Calculated properties

Experimentally, CLi (Immm) has a volume of 11.99 Å³/atom (diffraction). Within PBE, CLi (Immm) is found to have a cell volume per atom of 11.7 Å³ per atom. A Sn(As) center in As₂O₆Sr (P3̄1m) (on 1 of 6 sublattice sites) was studied in PBEsol, where its net spin magnetic moment per cell equals 0.999 μB and its largest single-site spin moment (m_max) equals 0.067 μB. Measurements on Al2BaSi2 (Pnma) find a volume of 23.16 Å³/atom (298 K, diffraction). Al₂BaSi₂ (Pnma) was studied in PET-OMAD-S (machine-learned potential), where its cell volume per atom equals 22.8 Å³ per atom. Within PET-OMat-S (machine-learned potential), cadmium silicon arsenide (R3m) is found to have a cell volume per atom of 25.8 Å³ per atom. A neutral V(Bi) center in tetragonal bismuth oxybromide (24 atoms per supercell, pure elements as reference) was studied in MACE-MPA-0 (machine-learned potential) (remark: doubtful: it includes the strain energy of another functional's geometry), where its defect formation energy equals 5.23 eV. a β-antimony tetroxide(001) slab (C2/c) (11.7 Å thick) was studied in r2SCAN, where its work function equals 6.62 eV. Within RPBE, an Al(Sn) center in MoSiSn (P3₂12) (on 1 of 9 sublattice sites) (remark: doubtful: it includes the strain energy of another functional's geometry) is found to have a substitution energy of -1.57 eV. Within PBEsol, a BrPSbTl(112̄0) slab (R3m) (7.9 Å thick) is found to have an electron affinity (EA) of 3.16 eV. Within r2SCAN, a neutral V(C) center in AsCNb₂ MAX phase (P6₃/mmc) (32-atom supercell) is found to have a DOS near E_F (about ±0.4 eV) of 0.333 states/eV per atom. The (100) surface of ScTaO4 (I-4m2) (7.8 Å film) was studied in r2SCAN, where its surface energy γ equals 0.90 J/m^2. a HfO₄W(100) slab (P1̄) (10.0 Å thick) was studied in r2SCAN, where its electron affinity (EA) equals 3.28 eV. Within revPBE, ordered Al₀.₂₅Ga₀.₇₅P (P4̄3m) is found to have a calculated band gap of 1.64 eV. an alpha-cadmium sulfate(100) slab (9.9 Å thick) was studied in PBE, where its surface energy γ equals 0.32 J/m^2. an ordered ZnS₀.₆Te₀.₄(100) slab (C2) (8.9 Å thick) was studied in PBEsol, where its electron affinity (EA) equals 4.15 eV. The (11-20) surface of HfMoN2 (P-6m2) (4.5 Å film) was studied in PBEsol, where its work function equals 3.73 eV. Within PBE, an AuLi₂NiO₄(100) slab (I4̄m2) (4.3 Å thick) is found to have an average nearest-neighbor distance ⟨d_NN⟩ of 1.937 angstrom, a slab thickness between the outermost nuclei of 2.902 angstrom and a smallest interatomic separation of 1.775 angstrom.